Calculated properties

[OFR2] cubic RaZrO3 (space group Pm-3m, #221): formation energy from the elements = -3.37 eV atom⁻¹
[PBEsol] cubic Ba2LuPO6 (space group Fm-3m, #225), (001) in-plane biaxial strain of +1.6%, no out-of-plane cell relaxation: strain energy = 7.556 meV per atom, average of the two in-plane principal stresses (tension taken as positive) = 5.835 GPa
[BEEF-vdW] tetragonal In2AlGaS4 (space group I-42m, #121): electron effective mass = 0.25 mₑ
[r2SCAN] tetragonal Li4Rh4PbSi3 (space group I4mm, #107): lowest zone-center optical phonon frequency (negative if imaginary) = 75.01 cm⁻¹
[LDA] hexagonal ScTiB4 (space group P6/mmm, #191), 1/1 superlattice: atomic volume = 8.9 Å³/atom
[r2SCAN] triclinic ZnIn3SbTe4 (space group P1, #1): calculated bandgap = 1.17 eV
[PET-OMAD-S (machine-learned potential)] monoclinic Au4AgIn (space group C2/m, #12) (remark: without LO-TO splitting): highest phonon wavenumber at q = 0 (without LO–TO splitting) = 156 cm⁻¹
[PBEsol] K5AuSb2 (space group R-3m): bulk modulus = 18 GPa
[r2SCAN] trigonal LiScSTe (space group P3m1, #156), at the lattice parameters of LiLuSTe: lowest zone-center optical phonon frequency (negative if imaginary) = 107.5 cm⁻¹
[WC] tetragonal Sc2CoIn (space group P4/mmm, #123): net spin moment = 0.18 μB per atom
[optB88-vdW] hexagonal Mo3N (space group P-6m2, #187): DOS within ~0.2 eV of EF = 1.148 states/eV per atom, average Fermi velocity = 2.924 10⁵ m/s
[DD-r2SCANH] triclinic Tl2SeSO5 (space group P1, #1): calculated bandgap = 5.54 eV
[HSE06] rhombohedral Co3IrSb4Te4 (space group R3, #146): calculated bandgap = 0.90 eV
[MACE-MPA-0 (machine-learned potential)] LaScNi2Sn2 (space group P-3m1): formation energy from the elements = -0.68 eV atom⁻¹
[r2SCAN0] LaVO4 (space group I41/a): calculated bandgap = 5.93 eV; vs lab value: LaVO4 (monoclinic monazite, P21/c): band gap = 3.4 eV (powder, 300 K, diffuse reflectance)
[LAK] orthorhombic Hf2ZrTi3Nb3Ga3 (space group Cmm2, #35): DOS within ~0.4 eV of EF = 0.993 states/eV per atom